rhombohedral MgSc4PtCu2 intermetallic in R-3m, (10-10) face, 6.7 Å slab by HISS → computed band gap 0.00 eV
tetragonal Pd4Au3Al intermetallic in I4/mmm, (100) face, 8.2 Å slab by r²SCAN → computed band gap 0.00 eV
In5S7 in C2/m, (110) surface, 10.8 Å film by HSE → computed band gap 0.00 eV
rhombohedral Hf3RhS6 (hafnium rhodium sulfide) in R-3 by r2SCAN+SOC → computed band gap 0.00 eV
rutile MgF2, (110) face, 9.8 Å slab by HSE → computed band gap 8.13 eV; vs measured: bulk MgF2 (P42/mnm): band gap = 12.4 eV (reflectance)
orthorhombic Rb4I3BrF4 in Amm2 by HSEsol → computed band gap 2.69 eV
MgIn2Ru3Co6C3 in C2/m by HSE → computed band gap 0.00 eV
Rh3In4 in R-3m by HSE → computed band gap 0.00 eV
tetragonal NbVB (niobium vanadium boride) in I4/mmm, (001) face, 13.0 Å slab by r2SCAN+D3(BJ) → computed band gap 0.00 eV
monoclinic RbAg3Te2 (rubidium silver telluride) in C2/m, (110) face, 8.7 Å slab by HSE → computed band gap 1.52 eV
hexagonal NaBeP (sodium beryllium phosphide) in P-6m2, (11-20) face, 14.6 Å slab by HSE12s → computed band gap 1.07 eV
trigonal TlSbTeO6 in P312, (11-20) face, 5.3 Å slab by HSE → computed band gap 3.90 eV
cubic NbCoSi (niobium cobalt silicide) in F-43m by HSE → computed band gap 1.63 eV
hexagonal AlB2N3 in P6_3/mcm, freestanding sheet, 5-layer by HSE → computed band gap 4.48 eV
tetragonal ScMnPt2 intermetallic in I4/mmm, (100) face, 6.1 Å slab by HSE → computed band gap 0.00 eV
orthorhombic PtNi2B (platinum nickel boride) in Cmcm by GGA-PBEsol → computed band gap 0.00 eV
Ru2IrSi3 in P4/mmm, (101) surface, 8.4 Å film by mBEEF → computed band gap 0.00 eV
monoclinic CrFe2Pd8 intermetallic in C2/m, (001) face, 11.6 Å slab by HSE (remark: not the ground state) → computed band gap 0.00 eV
trigonal ZrLi2F6, (10-11) face, 12.6 Å slab by HSE → computed band gap 8.69 eV
ScNiC2 (scandium nickel carbide), film, in (100) orientation,, approximately 8 Å thick, with Cu on the outermost Ni sites by HSE → computed band gap 0.00 eV
Nb4CrSi3 (niobium chromium silicide), film, in (101) orientation,, approximately 9 Å thick, with V on the outermost Nb sites by HISS → computed band gap 0.00 eV
monoclinic Ba4AuAg2 intermetallic in C2/m by HSE → computed band gap 0.00 eV
MoWTe3Se, freestanding sheet by GGA-PBEsol → computed band gap 1.18 eV
tetragonal Nb2WTaSi4P4 in I4mm by rVV10 → computed band gap 0.00 eV